MgZnGa4O8 in F-43m, cubic by DFT-PBE (remark: doubtful) => harmonic mean of the directional hole effective masses 2.381 mₑ
ordered Ge0.3Si0.7 in Imm2, orthorhombic, P = 4 GPa by DFT (LDA) => average volume per atom 19 Å³/atom
AgCd in Pm-3m by DFT-PBEsol => average volume per atom 18 Å³/atom [observed: volume 18.46 Å³/atom (diffraction)]
Li2TiO3 in C2/c, -2.4% biaxial strain in the (001) plane, other dimensions held by optB88-vdW (remark: doubtful) => harmonic mean of the directional hole effective masses 1.270 mₑ